When Ir (Fm-3m) is measured, the volume is 14.15 Å³/atom (diffraction). According to GGA-PBEsol, Ir has a volume of 14.1 Å³/atom.